{"formula": "Ga2InSe3", "sg": "Cm, No. 8", "xc": "DFT (LDA)", "hole mass (harmonic mean over directions) [m_e]": 0.147}
{"formula": "antifluorite Mg2Si", "case": "Ag_Mg, sublattice concentration 1/32", "xc": "DFT-PBEsol", "lattice constant a [Å]": 6.314, "mean distance from the doped site to its 4 nearest neighbours [Å]": 2.747, "change in volume per atom [%]": -0.535}
{"formula": "Ga3O6Sc", "sg": "R3, No. 146", "xc": "DFT-PBEsol", "hole mass (harmonic mean over directions) [m_e]": 1.885, "shear modulus (Hill average) [GPa]": 84.67, "Young's modulus (Hill average) [GPa]": 223.2, "highest zone-centre vibration of the computed cell [cm⁻¹]": 657.5, "energy of mixing from Sc2O3 and Ga2O3 in the R-3c structure [meV/atom]": 24.19, "Poisson's ratio (Hill average)": 0.318}
{"formula": "CoGe2Ir", "sg": "P21, No. 4", "xc": "DFT-PBEsol", "remark": "without LO-TO splitting", "top optical phonon [cm-1]": 285}
{"formula": "tetragonal AgInS2", "case": "Mg_Ag, sublattice concentration 1/8", "xc": "DFT-PBE", "theoretical widest gap near the Fermi level [eV]": 0.344, "theoretical gap between filled and empty levels [eV]": 0.000, "expt.": "undoped AgInS2 (I-42d): band gap 1.87 eV (300 K)"}
{"formula": "GeTe", "case": "slab cut parallel to the (11-20) plane, ~13 Å thick", "xc": "RPBE", "electron affinity [eV]": 3.97}
{"formula": "(001)-oriented HfO4W surface", "sg": "P21, No. 4", "case": "film thickness 15.6 Å", "xc": "DFT-PBE", "mean distance to the nearest neighbour [Å]": 2.038, "distance between the film's outermost nuclei [Å]": 14.69, "shortest distance between two atoms [Å]": 1.927}
{"formula": "ordered Na0.5Li0.5AlO2", "sg": "C2221, No. 20", "xc": "SevenNet-0 (machine-learned potential)", "bulk modulus [GPa]": 80}
{"formula": "C3Si5", "sg": "P1, No. 1", "case": "neutral C_Si (next to 3 C), supercell size: 32 atoms, chemical potential limit: C-rich", "xc": "DFT-PBEsol", "remark": "doubtful: it relaxed to a cell whose proportions differ from the given one's by over 8%", "defect formation energy [eV]": 2.35}
{"formula": "(100)-oriented Ge2NiPd surface", "sg": "Pmn21, No. 31", "case": "film thickness 3.6 Å", "xc": "DFT-PBEsol", "work function [eV]": 4.86}
{"formula": "AlInMgO4", "sg": "R3m, No. 160", "xc": "DFT-PBEsol", "volume [Å³/atom]": 11.2}
{"formula": "LiS2Y", "sg": "R-3m, No. 166", "case": "neutral V_Li, 28-atom supercell, elemental reference states", "xc": "PET-MAD-S 1.6 (machine-learned potential)", "defect formation energy [eV]": 3.40}
{"formula": "ordered In0.4Ga0.2Al0.4As", "sg": "Cm, No. 8", "xc": "PET-MAD-S 1.6 (machine-learned potential)", "energy of formation [eV/atom]": -0.48}
{"formula": "Co3Fe2Ni3", "sg": "P4mm, No. 99", "case": "Ru_Fe (next to 4 Co and 8 Ni), 25% Ru-doped", "xc": "revPBE", "density of states within about 0.4 eV of the Fermi level [states/eV per atom]": 1.018, "spin polarisation near the Fermi level [%]": -31.83, "net spin moment of the cell [μB]": 21.48, "largest spin moment on one atom [μB]": 2.859}
{"formula": "HfSTe", "sg": "P3m1, No. 156", "case": "ultrathin sheet, 1L", "xc": "PBE+D3(BJ)", "work function [eV]": 4.71}
{"formula": "Ge3Si2Sn", "sg": "P3m1, No. 156", "case": "neutral V_Si (next to 1 Ge and 3 Si), 24 atoms/cell", "xc": "optB88-vdW", "density of states within about 0.4 eV of the Fermi level [states/eV per atom]": 0.229}